- (100) orthorhombic Ni2CuSn surface (space group Ama2), 4.2 Å film: BLYP (remark: doubtful) density of states within about 0.2 eV of the Fermi level 0.601 states/eV per atom
- rhombohedral GaAl4PAs4 (space group R3m): PBEsol+D3(BJ)-ATM volume 21.8 Å³ per atom
- orthorhombic WMoTe4 (space group Pmma), free-standing 2D crystal, 1 layer: DFT-PBEsol electron affinity 3.66 eV
- (110) tetragonal YScN2 surface (space group P4/mmm), 11.8 Å film: DFT-HSE06 calculated band gap 1.07 eV
- (010) monoclinic InGa2Al3As6 surface (space group Cm), 12.2 Å film: DFT-PBEsol surface energy 0.74 J/m²
- (0001) rhombohedral VAlO3 surface (space group R-3), 13.6 Å film: DFT-r2SCAN density of states within about 0.2 eV of the Fermi level 0.483 states/eV per atom, spin polarisation near the Fermi level 100 %, largest spin moment on one atom 1.824 μB
- RhSi (space group P21/c), (001) surface, 10.2 Å film: MS2 work function 4.65 eV
- MnGa4 (space group Im-3m), neutral Mn interstitial, 30-atom cell: TPSS (remark: doubtful) density of states within about 0.4 eV of the Fermi level 0.372 states/eV per atom, spin polarisation near the Fermi level -17.35 %, net spin moment of the cell 1.52 μB, largest spin moment on one atom 1.920 μB
- hawleyite (CdS), (110) slab, 4.2 Å film: HSE06@PBE calculated band gap 3.00 eV [experiment: bulk CdS (sphalerite, F-43m): band gap 2.42 eV (298 K)]
- rhombohedral In2AlGaO6 (space group R3): DFT (LDA) (remark: doubtful: it includes the strain energy of another functional's geometry) energy of mixing from InAlO3 and InGaO3 in the R3 structure 13.92 meV/atom
- monoclinic CdZn3SeSTe2 (space group Cm): PBE+D3(BJ) mean electron mass 0.09 electron masses
- monoclinic WMoSe4 (space group C2/m): PBE+D3(BJ) calculated band gap 0.80 eV [experiment: Mo0.5W0.5Se2 (monolayer, P63/mmc): optical gap 1.57 eV (monolayer, 300 K, photoluminescence)]
- orthorhombic HfCoIrSi2 (space group Cmme): DFT-PBEsol density of states within about 0.2 eV of the Fermi level 0.456 states/eV per atom, spin polarisation near the Fermi level 6.02 %, largest spin moment on one atom 0.191 μB
- tetragonal AgInTe2 (space group I-42d): DFT-r2SCAN elastic constant C44 19.89 GPa, Poisson's ratio (Hill average) 0.347, longitudinal speed of sound in a polycrystal 3.222 km/s, transverse speed of sound in a polycrystal 1.558 km/s, elastic Debye temperature 160.8 K [experiment: longitudinal speed of sound 3.12 km/s (at room temperature, by ultrasonic pulse-echo, on a polycrystal), transverse speed of sound 1.504 km/s (polycrystal, 295 K, ultrasonic pulse-echo), Debye temperature 156 K (chalcopyrite, calorimetric, 0 K value, low-temperature specific heat)]
- orthorhombic AgGa4 (space group Ccce): PET-OMat-S (machine-learned potential) volume 19.4 Å³ per atom
- monoclinic MgSb2 (space group P2_1/m): DFT-PBEsol density of states within about 0.2 eV of the Fermi level 0.330 states/eV per atom
- NaNO2 (space group Imm2), S substituting for N, 1 in 8: DFT-PBEsol net spin moment of the cell 1 μB, largest spin moment on one atom 0.303 μB
- MnTi2SnO6 (space group R3), neutral Mn vacancy, 40-atom cell: DFT-PBEsol net spin moment of the cell 15 μB, largest spin moment on one atom 4.389 μB
- monoclinic SnGeSi6O16 (space group C2): HSE06@PBE calculated band gap 5.88 eV
- HfZrSiGeO8 (space group I-4): DFT (LDA) (remark: doubtful: it includes the strain energy of another functional's geometry) energy of formation -3.20 eV per atom
- Co2ZrSi2 (space group I4/mmm), (100) surface, 3.7 Å film: DFT (LDA) density of states within about 0.2 eV of the Fermi level 0.921 states/eV per atom
- (100) tetragonal KHF2 surface, 5.6 Å film: DFT-r2SCAN surface energy 0.28 J/m²
- MoVS4 (space group P-6m2), Sb substituting for S (next to 3 Mo), 1 in 16: MACE-MPA-0 (machine-learned potential) (remark: doubtful: it includes the strain energy of another functional's geometry) substitution energy 1.77 eV
- NiMoP2 (space group P63/mmc), (10-10) surface, 5.8 Å film: DFT-r2SCAN (remark: doubtful: it includes the strain energy of another functional's geometry) surface energy 1.80 J/m²